Co<sub>7</sub>Ga<sub>3</sub> [C2/m, #12]
functional: r²SCAN
maximum on-site magnetic moment: 2.19 μB
magnetic polarization J: 1.09 T
magnitude of the spin polarisation of the Fermi-level density of states: 32 %
energy change from FM to the most stable non-FM ordering: 35 meV per magnetic atom

CY<sub>3</sub> [Immm, #71]
functional: r2SCAN with the coupling to phonons
Sommerfeld coefficient γ (r2SCAN, SOC-corrected where applicable): 21.10 mJ/(mol K²)

CNb<sub>2</sub>Zr [Cmmm, #65]
functional: r²SCAN
mass density: 7.33 g/cm³
decomposition energy ΔE<sub>d</sub> (compound minus competing phases): 82 meV atom⁻¹
cohesive energy E<sub>c</sub>: 6.98 eV per atom
electronic DOS g(E<sub>F</sub>): 0.55 per eV per atom

BiTi<sub>2</sub> [I4/mmm, #139], no spin
functional: r²SCAN
mass density: 8.27 g/cm³
cohesive energy E<sub>c</sub>: 4.08 eV per atom
electronic DOS g(E<sub>F</sub>): 1.044 per eV per atom

SrSn2O3 [Pnma], (010) surface
functional: r2SCAN+rVV10
specific surface energy: 0.18 J/m²

S<sub>4</sub>SiZn<sub>2</sub> [I-4, #82], temperature: 300
functional: GGA-PBEsol
lattice thermal conductivity κ<sub>l</sub> parallel to c at T = 300 K from Boltzmann transport calculations with the PBEsol functional: 9.65 W m-1 K-1

Ge<sub>3</sub>Mg<sub>2</sub>O<sub>8</sub> [P4<sub>3</sub>32, #212]
functional: r2SCAN+rVV10
formation energy from the elements: -2.24 eV per atom

AgCu<sub>4</sub>Zr [F-43m, #216], gap: HSE06
functional: Meep, on r2SCAN
mask-induced best-focus difference between two pitches: 12.7 nm
dense L/S contrast of the mask: 93.4 %

CaZn4Te5 [I-4m2], (116) surface
functional: r2SCAN+rVV10
specific surface energy: 0.46 J/m²

GaO<sub>6</sub>Y<sub>3</sub> [Cmc2<sub>1</sub>, #36]
functional: PBE0
computed bandgap energy: 6.21 eV
measured: band gap 5.49 eV (powder, UV-visible absorption)

sodalite-type Al<sub>6</sub>Ca<sub>4</sub>O<sub>12</sub>Te
functional: DD-RSH-CAM with spin-orbit coupling
computed excess of the smallest direct bandgap over the fundamental bandgap at the DD-RSH-CAM level: 0.00 eV

Mg4CdSe5 [P3m1], temperature: 300
functional: HSE
largest principal value of the lattice thermal conductivity tensor at 300 K (HSE06, phonon BTE): 11.12 W m-1 K-1
directionally averaged lattice thermal conductivity κ<sub>L</sub> of the isotopically pure crystal at 300 K from the HSE06 phonon BTE: 9.51 W m-1 K-1
τ<sub>4ph</sub>⁻¹/τ<sub>tot</sub>⁻¹ for heat-carrying phonons at T = 300 K (HSE06, Boltzmann equation): 15.3 %
phonon mean free path at which the normalized cumulative κ<sub>L</sub> reaches 0.5 (BTE with HSE06, T = 300 K): 59.4 nm
κ<sub>ph</sub>(300 K) along a from HSE06 Boltzmann transport calculations: 11.12 W m-1 K-1
lattice contribution to the thermal conductivity along b at 300 K (Boltzmann transport, HSE06 hybrid functional): 11.12 W m-1 K-1